When Mo3ReS8 (P-6m2) is calculated with PBE+D3(BJ), the lattice parameter a is 3.146 Å, the c-axis lattice parameter is 23.99 Å, the mass density is 5.899 g/cm3 and the mean nearest-neighbour (NN) spacing is 2.398 Å. We ran PBEsol on In₂Ni₃Cu₃Sb₂ (Pmm2) (biaxially strained by -2.4% in the (001) plane) and found that its lattice parameter a is 4.079 Å, its unit-cell parameter b is 5.091 Å, its c-axis lattice parameter is 7.510 Å, its mass density is 8.941 g/cm3, its mean nearest-neighbour (NN) spacing is 2.467 Å and its minimum first-shell distance around In is 2.547 Å. When ZnHg₆SeTe₆ (R3m) (uniaxial strain ε = +1% along [0001]) is calculated with PBEsol, the lattice parameter a is 4.513 Å, the c-axis lattice parameter is 78.49 Å, the mass density is 7.603 g/cm3, the mean nearest-neighbour (NN) spacing is 2.763 Å, the minimum first-shell distance around Zn is 2.642 Å and the longest Zn–neighbour distance in the first coordination sphere is 2.665 Å. When tetragonal magnesium hydride is calculated with PBEsol, the lattice parameter a is 4.469 Å, the c-axis lattice parameter is 3.005 Å, the mass density is 1.456 g/cm3, the mean nearest-neighbour (NN) spacing is 1.925 Å and the closest interatomic contact involving magnesium is 1.925 Å. Measurements on it find a = 4.501, c = 3.01 Å (α, rutile) and a density of 1.45 g/cm³ (tetragonal, 298 K). When hexagonal zinc telluride (P6₃mc) (biaxially strained by +0.8% in the (0001) plane) is calculated with PBE, the lattice parameter a is 4.395 Å, the c-axis lattice parameter is 7.146 Å, the mass density is 5.362 g/cm3, the mean nearest-neighbour (NN) spacing is 2.684 Å, the minimum first-shell distance around Zn is 2.684 Å and the longest Zn–neighbour distance in the first coordination sphere is 2.689 Å. In the lab, unstrained ZnTe (wurtzite, P63mc) shows a = 4.31, c = 7.09 Å (298 K). In the lab, unstrained ZnTe (zincblende, F-43m) shows a density of 5.65 g/cm³ (300 K). When Al2PSb (P3m1) (at 3 GPa) is calculated with LDA, the lattice parameter a is 4.014 Å, the c-axis lattice parameter is 6.654 Å, the mass density is 3.696 g/cm3, the mean nearest-neighbour (NN) spacing is 2.408 Å and the Al-site bond length averaged over the 4 nearest neighbours is 2.476 Å. When SnPbBa₂O₆ (P4/mmm) (uniaxial strain ε = +0.5% along [110]) is calculated with r2SCAN, the lattice parameter a is 5.974 Å, the c-axis lattice parameter is 4.210 Å, the mass density is 7.697 g/cm3, the mean nearest-neighbour (NN) spacing is 2.256 Å, the minimum first-shell distance around Sn is 2.053 Å and the longest Sn–neighbour distance in the first coordination sphere is 2.105 Å. When 39R-silicon carbide (biaxially strained by +3% in the (0001) plane) is calculated with PBEsol, the lattice parameter a is 3.173 Å, the c-axis lattice parameter is 97.66 Å, the mass density is 3.049 g/cm3, the mean nearest-neighbour (NN) spacing is 1.896 Å, the minimum first-shell distance around C is 1.894 Å and the longest C–neighbour distance in the first coordination sphere is 1.932 Å. Experimentally, unstrained SiC (33R, R3m) has a = 3.073, c = 82.96 Å. Experimentally, unstrained SiC (phase not stated) has a density of 3.21 g/cm³ (pore-free). When GaAlTi₂O₆ (R3) is calculated with PBEsol, the lattice parameter a is 5.024 Å, the c-axis lattice parameter is 13.51 Å, the mass density is 4.865 g/cm3, the mean nearest-neighbour (NN) spacing is 1.920 Å, the minimum first-shell distance around O is 1.875 Å and the longest O–neighbour distance in the first coordination sphere is 2.148 Å. We ran PBEsol on WPN3 (Amm2) (+1% biaxial strain in the (010) plane) and found that its lattice parameter a is 2.783 Å, its unit-cell parameter b is 5.299 Å, its c-axis lattice parameter is 9.146 Å, its mass density is 6.324 g/cm3, its mean nearest-neighbour (NN) spacing is 1.715 Å and its minimum first-shell distance around W is 2.019 Å. When AgMo (Cmmm) (biaxially strained by +1.2% in the (010) plane) is calculated with PBEsol, the lattice parameter a is 3.741 Å, the unit-cell parameter b is 3.696 Å, the c-axis lattice parameter is 4.568 Å, the mass density is 10.72 g/cm3, the mean nearest-neighbour (NN) spacing is 2.630 Å and the minimum first-shell distance around Ag is 2.630 Å. When SnSiGe₂ (C2/m) (biaxially strained by -1% in the (001) plane) is calculated with PBE, the lattice parameter a is 13.74 Å, the unit-cell parameter b is 4.120 Å, the c-axis lattice parameter is 7.260 Å, the mass density is 4.786 g/cm3, the mean nearest-neighbour (NN) spacing is 2.475 Å and the minimum first-shell distance around Ge is 2.414 Å. We ran rev-vdW-DF2 on Mo₃WO₁₂ (Pm) (uniaxial strain ε = -2.4% along [100]) and found that its lattice parameter a is 3.776 Å, its unit-cell parameter b is 3.741 Å, its c-axis lattice parameter is 14.34 Å, its mass density is 5.441 g/cm3, its mean nearest-neighbour (NN) spacing is 1.783 Å and its minimum first-shell distance around W is 1.710 Å. When Ga₃P₂As (P3m1) is calculated with PBEsol, the lattice parameter a is 3.897 Å, the c-axis lattice parameter is 9.547 Å, the mass density is 4.577 g/cm3 and the mean nearest-neighbour (NN) spacing is 2.368 Å. When nickel monosilicide (NiSi) (Pmmn) (uniaxial strain ε = +0.5% along [010]) is calculated with PBEsol, the lattice parameter a is 2.951 Å, the unit-cell parameter b is 3.280 Å, the c-axis lattice parameter is 4.676 Å, the mass density is 6.369 g/cm3, the mean nearest-neighbour (NN) spacing is 2.333 Å and the minimum first-shell distance around Si is 2.333 Å. Measurements on NiSi (Pmmn) find a = 3.021 Å (synchrotron powder XRD, on the paper's own axes). Measurements on unstrained NiSi (B31 (MnP type), Pnma) find a density of 5.86 g/cm³. When Na₂PO₈Cl (P3) (uniaxial strain ε = +1.5% along [0001]) is calculated with PBEsol, the lattice parameter a is 5.840 Å, the c-axis lattice parameter is 10.45 Å, the mass density is 1.293 g/cm3, the mean nearest-neighbour (NN) spacing is 1.616 Å, the minimum first-shell distance around Cl is 1.454 Å and the longest Cl–neighbour distance in the first coordination sphere is 1.455 Å.